antimony sulfobromide (space group C2/m); HSE06+D3; average volume per atom 28 Å³/atom [observed: SbSBr (Pnma): volume = 26.75 Å³/atom (diffraction)]
C40 chromium disilicide (space group P6₂22), at 10 gigapascals; PET-OMat-S (machine-learned potential); average volume per atom 11 Å³/atom [observed: CrSi2 (P6422) at ambient pressure: volume = 12.02 Å³/atom (diffraction)]
Ca₂Rh₃Ni (space group R3̄m), uniaxially strained by +2% along [11̄00]; DFT-PBEsol; average volume per atom 17 Å³/atom
TiSn₂Se₆ (space group R3̄); DFT (LDA); average volume per atom 23 Å³/atom
Zn₃MoN₄ (space group Pmn2₁); PET-OMat-S (machine-learned potential); average volume per atom 12 Å³/atom [observed: volume = 12.33 Å³/atom (295 K, diffraction)]
PbO (space group Pnma), -2% biaxial strain in the (100) plane; r²SCAN+rVV10; average volume per atom 18 Å³/atom [observed: unstrained PbO (P4/nmm): volume = 19.65 Å³/atom (30 K, diffraction)]
SrAuSb (space group P6̄m2), uniaxially strained by -1.6% along [112̄0]; MACE-MPA-0 (machine-learned potential); average volume per atom 29 Å³/atom [observed: unstrained SrAuSb (P63/mmc): volume = 27.40 Å³/atom (diffraction)]
C15 ZrCr₂ (space group Fd3̄m); PET-OMAD-S (machine-learned potential); average volume per atom 15 Å³/atom [observed: volume = 15.65 Å³/atom (diffraction)]
MgCdSn₂P₂As₂ (space group P1), uniaxially strained by +1.5% along [100]; DFT-HSE06; average volume per atom 27 Å³/atom
Cs2NaAlF6 (space group Fm-3m); GAM; average volume per atom 17 Å³/atom [observed: Cs2NaAlF6 (R-3m): volume = 16.46 Å³/atom (diffraction)]
TaFeCoSi (space group F4̄3m); BEEF-vdW; average volume per atom 13 Å³/atom
Ba₂IrH₅ (space group I4mm); N12-SX; average volume per atom 16 Å³/atom
SbSO (space group I4/mmm), uniaxially strained by +1% along [110]; DFT-HSE06; average volume per atom 17 Å³/atom
InHBrI (space group R3m); rev-vdW-DF2; average volume per atom 23 Å³/atom
Mn5Ge (space group P-3m1); PET-OMat-S (machine-learned potential); average volume per atom 12 Å³/atom
SrTiN₂ (space group P4/nmm); DFT-r2SCAN; average volume per atom 15 Å³/atom
BaBi₂ZrO₆ (space group R3̄); DFT-PBEsol; average volume per atom 17 Å³/atom
WAg₂ (space group Immm); rev-vdW-DF2; average volume per atom 16 Å³/atom
ZnAl₃ (space group Cmmm); PBEsol+D3(BJ); average volume per atom 15 Å³/atom
Y₃PdAg₂ (space group P4/mmm); rev-vdW-DF2; average volume per atom 23 Å³/atom
TiSe2 (space group Fd-3m); MS0; average volume per atom 23 Å³/atom [observed: TiSe2 (P-3m1): volume = 21.60 Å³/atom (diffraction)]
TiGeSi (space group Imm2); DFT-PBEsol; average volume per atom 15 Å³/atom
CsKScInCl₆ (space group R3); optB88-vdW; average volume per atom 31 Å³/atom
KBiF₄ (space group I4₁/amd); DFT-PBEsol; average volume per atom 16 Å³/atom